DFT results

At the HISS level, tetragonal AgAuSn [I4mm, #107] shows a cell volume per atom of 20 Å^3/atom.

According to rVV10, monoclinic Hf2ZrS4Se2 [Cm, #8] has a cell volume per atom of 24 Å^3/atom.

At the r²SCAN level, Ga2S2Se [I41md] shows a cell volume per atom of 25 Å^3/atom.

According to HSE06+D3, cubic SiF4 [I-43m, #217] (external pressure of 6 GPa) has a cell volume per atom of 12 Å^3/atom.

At the PBEsol level, MgCd3Se4 [C2/m] shows a cell volume per atom of 22 Å^3/atom.

According to PBEsol, orthorhombic LaPt2Ag2 [Fmmm, #69] has a cell volume per atom of 20 Å^3/atom.

According to PET-OMAD-S (machine-learned potential), hexagonal Ca2Cu2BiAs [P-6m2, #187] has a cell volume per atom of 22 Å^3/atom.

According to r2SCAN+SOC, cubic Y3InN [Pm-3m, #221] (+0.75% biaxial strain parallel to (001)) has a cell volume per atom of 22 Å^3/atom.

At the PET-OMat-S (machine-learned potential) level, tetragonal FeCo2Pd [P4mm, #99] shows a cell volume per atom of 12 Å^3/atom.

At the PBEsol level, hexagonal RbH [P63/mmc, #194] shows a cell volume per atom of 26 Å^3/atom. As measured, RbH (Fm-3m) has a volume of 27.35 Å³/atom (298 K, diffraction).

According to SG4, tetragonal MgAgCu2 [I4/mmm, #139] has a cell volume per atom of 14 Å^3/atom.

At the LDA level, In2Ga2STe3 [P3m1] (-3% biaxial strain in the (0001) plane) shows a cell volume per atom of 28 Å^3/atom.

According to PBEsol, MgGeP2 [I-42d] has a cell volume per atom of 22 Å^3/atom.

According to MS-PBEl, tetragonal Nb2Pd [P4/nmm, #129] has a cell volume per atom of 17 Å^3/atom.

At the HSE06 level, rhombohedral HfTiCN [R3m, #160] (external pressure of 7.5 GPa) shows a cell volume per atom of 11 Å^3/atom.

At the r²SCAN level, BeO [I4/m] (+3% biaxial strain in the (001) plane) shows a cell volume per atom of 8 Å^3/atom. When unstrained BeO (P63mc) is measured, the volume is 6.90 Å³/atom (diffraction).